At the PET-OMat-S (machine-learned potential) level, ε-TaN in P-62m, hexagonal ((0001) plane strained biaxially by +2%) shows a volume of 11.9 Å3/atom. In experiments on unstrained TaN (P-62m), the volume is 11.34 Å³/atom (diffraction).

According to PBEsol, FeCoTe2 in Imm2, orthorhombic ((001) plane strained biaxially by +2.4%) has a volume of 17.6 Å3/atom.

According to PET-MAD-S 1.6 (machine-learned potential), SrHfBi2Sb4 in P4/mmm, tetragonal ((001) plane strained biaxially by +1%) has a volume of 28.4 Å3/atom.

According to GFN1-xTB (tight binding), PbSiGe6 in Amm2, orthorhombic (uniaxial strain ε = +0.8% along [010]) has a volume of 26.1 Å3/atom.